Cs3H7Sr2 (I4/mmm); an estimate of Ce³⁺'s light (r²SCAN+U ΔSCF and a learned potential's force constants); estimated Stokes shift of the Ce³⁺ emission 0.27 eV; estimated FWHM of each of the two Ce³⁺ emission bands at room temperature 305 meV
AlO6Y3 (Cmc21); an estimate of Ce³⁺'s light (r²SCAN+U ΔSCF and a learned potential's force constants); estimated Stokes shift of the Ce³⁺ emission 0.37 eV; estimated FWHM of each of the two Ce³⁺ emission bands at room temperature 256 meV
NaSr4B3N6 (Im-3m); an estimate of Ce³⁺'s light (r²SCAN+U ΔSCF and a learned potential's force constants); estimated Stokes shift of the Ce³⁺ emission 0.21 eV; estimated FWHM of each of the two Ce³⁺ emission bands at room temperature 187 meV
lanthanum borogermanate stillwellite (P31); an estimate of Ce³⁺'s light (r²SCAN+U ΔSCF and a learned potential's force constants); estimated Stokes shift of the Ce³⁺ emission 0.82 eV; estimated FWHM of each of the two Ce³⁺ emission bands at room temperature 358 meV
AlBrO3Sr2 (P21/c); an estimate of Ce³⁺'s light (r²SCAN+U ΔSCF and a learned potential's force constants); estimated Stokes shift of the Ce³⁺ emission 0.31 eV; estimated FWHM of each of the two Ce³⁺ emission bands at room temperature 222 meV
BaO3 (Aea2); an estimate of Ce³⁺'s light (PBEsol ΔSCF and a learned potential's force constants); estimated Stokes shift of the Ce³⁺ emission 1.27 eV; estimated FWHM of each of the two Ce³⁺ emission bands at room temperature 486 meV
monocalcium aluminate (P4122); an estimate of Ce³⁺'s light (r²SCAN+U ΔSCF and a learned potential's force constants); estimated Stokes shift of the Ce³⁺ emission 0.37 eV; estimated FWHM of each of the two Ce³⁺ emission bands at room temperature 258 meV
NaSrCaSi4O10F (P-1), site: Sr; an estimate of Ce³⁺'s light (r²SCAN+U ΔSCF and a learned potential's force constants); estimated Stokes shift of the Ce³⁺ emission 0.25 eV; estimated FWHM of each of the two Ce³⁺ emission bands at room temperature 206 meV
Rb3GdBr6 (C2/c); an estimate of Ce³⁺'s light (r²SCAN+U ΔSCF and a learned potential's force constants); estimated Stokes shift of the Ce³⁺ emission 0.14 eV; estimated FWHM of each of the two Ce³⁺ emission bands at room temperature 142 meV
GaLiN2Sr (C2/m); an estimate of Ce³⁺'s light (r²SCAN+U ΔSCF and a learned potential's force constants); estimated Stokes shift of the Ce³⁺ emission 0.20 eV; estimated FWHM of each of the two Ce³⁺ emission bands at room temperature 185 meV
Ca2AlO3Br (P4/nmm); an estimate of Ce³⁺'s light (PBEsol ΔSCF and a learned potential's force constants); estimated Stokes shift of the Ce³⁺ emission 0.20 eV; estimated FWHM of each of the two Ce³⁺ emission bands at room temperature 173 meV
Cs2H6LaNa (Fm-3m); an estimate of Ce³⁺'s light (r²SCAN+U ΔSCF and a learned potential's force constants); estimated Stokes shift of the Ce³⁺ emission 0.22 eV; estimated FWHM of each of the two Ce³⁺ emission bands at room temperature 293 meV
O6SnSr4 (R-3c); an estimate of Ce³⁺'s light (r²SCAN+U ΔSCF and a learned potential's force constants); estimated Stokes shift of the Ce³⁺ emission 0.34 eV; estimated FWHM of each of the two Ce³⁺ emission bands at room temperature 248 meV
KGd(CO3)2 (C2/c); an estimate of Ce³⁺'s light (PBEsol ΔSCF and a learned potential's force constants); estimated Stokes shift of the Ce³⁺ emission 0.29 eV; estimated FWHM of each of the two Ce³⁺ emission bands at room temperature 230 meV
AlFO4Sr3 (I4/mcm), site: Sr2; an estimate of Ce³⁺'s light (PBEsol ΔSCF and a learned potential's force constants); estimated Stokes shift of the Ce³⁺ emission 0.17 eV; estimated FWHM of each of the two Ce³⁺ emission bands at room temperature 167 meV
Al6O12SSr4 (I-43m); an estimate of Ce³⁺'s light (r²SCAN+U ΔSCF and a learned potential's force constants); estimated Stokes shift of the Ce³⁺ emission 0.16 eV; estimated FWHM of each of the two Ce³⁺ emission bands at room temperature 158 meV
AlBaGaO4 (C2); an estimate of Ce³⁺'s light (r²SCAN+U ΔSCF and a learned potential's force constants) (remark: in a strongly distorted host); estimated Stokes shift of the Ce³⁺ emission 0.31 eV; estimated FWHM of each of the two Ce³⁺ emission bands at room temperature 219 meV
Sr4Al6O12Te (I-43m); an estimate of Ce³⁺'s light (r²SCAN+U ΔSCF and a learned potential's force constants); estimated Stokes shift of the Ce³⁺ emission 0.07 eV; estimated FWHM of each of the two Ce³⁺ emission bands at room temperature 107 meV
barium selenite (P21/m); an estimate of Ce³⁺'s light (PBEsol ΔSCF and a learned potential's force constants); estimated Stokes shift of the Ce³⁺ emission 0.40 eV; estimated FWHM of each of the two Ce³⁺ emission bands at room temperature 254 meV
La2Al4O9 (Pbam); an estimate of Ce³⁺'s light (r²SCAN+U ΔSCF and a learned potential's force constants) (remark: in a strongly distorted host); estimated Stokes shift of the Ce³⁺ emission 0.31 eV; estimated FWHM of each of the two Ce³⁺ emission bands at room temperature 239 meV
Lu4Hf3O12 (P-1); an estimate of Ce³⁺'s light (r²SCAN+U ΔSCF and a learned potential's force constants); estimated Stokes shift of the Ce³⁺ emission 0.34 eV; estimated FWHM of each of the two Ce³⁺ emission bands at room temperature 250 meV
strontium gallate (P21/c); an estimate of Ce³⁺'s light (PBEsol ΔSCF and a learned potential's force constants); estimated Stokes shift of the Ce³⁺ emission 0.70 eV; estimated FWHM of each of the two Ce³⁺ emission bands at room temperature 335 meV
F2Sr2Te (I4/mmm); an estimate of Ce³⁺'s light (r²SCAN+U ΔSCF and a learned potential's force constants); estimated Stokes shift of the Ce³⁺ emission 0.17 eV; estimated FWHM of each of the two Ce³⁺ emission bands at room temperature 160 meV
RbGdHgS3 (Cmcm); an estimate of Ce³⁺'s light (r²SCAN+U ΔSCF and a learned potential's force constants); estimated Stokes shift of the Ce³⁺ emission 0.12 eV; estimated FWHM of each of the two Ce³⁺ emission bands at room temperature 138 meV
La2Be2GeO7 (P-421m); an estimate of Ce³⁺'s light (r²SCAN+U ΔSCF and a learned potential's force constants); estimated Stokes shift of the Ce³⁺ emission 0.14 eV; estimated FWHM of each of the two Ce³⁺ emission bands at room temperature 159 meV
Ba(SCN)2 (C2/c); an estimate of Ce³⁺'s light (r²SCAN+U ΔSCF and a learned potential's force constants); estimated Stokes shift of the Ce³⁺ emission 0.38 eV; estimated FWHM of each of the two Ce³⁺ emission bands at room temperature 245 meV
Cs2CaF4 (I4/mmm); an estimate of Ce³⁺'s light (r²SCAN+U ΔSCF and a learned potential's force constants); estimated Stokes shift of the Ce³⁺ emission 0.26 eV; estimated FWHM of each of the two Ce³⁺ emission bands at room temperature 206 meV
GeLu2O5 (C2/c); an estimate of Ce³⁺'s light (r²SCAN+U ΔSCF and a learned potential's force constants); estimated Stokes shift of the Ce³⁺ emission 0.46 eV; estimated FWHM of each of the two Ce³⁺ emission bands at room temperature 275 meV
gadolinium dioxymonocyanamide (P-3m1); an estimate of Ce³⁺'s light (PBEsol ΔSCF and a learned potential's force constants); estimated Stokes shift of the Ce³⁺ emission 0.22 eV; estimated FWHM of each of the two Ce³⁺ emission bands at room temperature 192 meV
Ca4F5N (Immm); an estimate of Ce³⁺'s light (PBEsol ΔSCF and a learned potential's force constants); estimated Stokes shift of the Ce³⁺ emission 0.50 eV; estimated FWHM of each of the two Ce³⁺ emission bands at room temperature 287 meV
AcCl4La3O4 (Pmm2); an estimate of Ce³⁺'s light (PBEsol ΔSCF and a learned potential's force constants); estimated Stokes shift of the Ce³⁺ emission 0.51 eV; estimated FWHM of each of the two Ce³⁺ emission bands at room temperature 283 meV
BaClN3 (P21/m); an estimate of Ce³⁺'s light (r²SCAN+U ΔSCF and a learned potential's force constants); estimated Stokes shift of the Ce³⁺ emission 0.37 eV; estimated FWHM of each of the two Ce³⁺ emission bands at room temperature 239 meV